Calculated properties

When the neutral N self-interstitial (N<sub>i</sub>) in Ge<sub>3</sub>N<sub>8</sub>Si<sub>2</sub>Sn [No. 6] (28-atom cell) is calculated with r2SCAN, the largest host-atom relaxation distance is 0.503 Å. When Cu<sub>3</sub>InO<sub>2</sub> [No. 166] is calculated with SevenNet-0 (machine-learned potential) (remark: doubtful: it relaxed to a cell whose proportions differ from the given one's by over 8%), the ΔH<sub>f</sub> is -0.53 eV atom⁻¹. When the neutral P self-interstitial (P<sub>i</sub>) in zinc blende gallium phosphide (32-atom cell) is calculated with LAK, the theoretical largest eigenvalue gap in the neighborhood of the Fermi level is 0.911 eV and the theoretical energy gap between occupied and unoccupied states is 0.037 eV. As measured, undoped GaP (F-43m) has a band gap of 2.26 eV (300 K). When Pb<sub>2</sub>Rh [No. 140] is calculated with PBEsol, the unit cell dimension a is 6.672 Å, the lattice constant c is 5.830 Å, the calculated density is 13.24 g/cm^3, the average nearest-neighbor distance is 2.887 Å and the smallest interatomic separation is 2.887 Å. When Pb2Rh (I4/mcm) is measured, a = 6.651 Å (CuAl2 type, X-ray diffraction). We ran PBE on the (11-20) surface of InGaNAs [P3m1] (7.6 Å film) and found that its ionization potential is 5.08 eV. We ran PBEsol on substitutional Ga on the Cd site (Ga<sub>Cd</sub>) in CdMg<sub>2</sub>Se<sub>4</sub>Sn [No. 123] (1 in 4) and found that its energy of substitution is 0.29 eV. We ran PBE on the (100) surface of Cu3Al [Pmmn] (8.5 Å film) and found that its work function is 4.73 eV. We ran PET-MAD-S 1.6 (machine-learned potential) on AsGa<sub>2</sub>In<sub>3</sub>Sb<sub>4</sub> [No. 8] and found that its ΔH<sub>f</sub> is -0.24 eV atom⁻¹.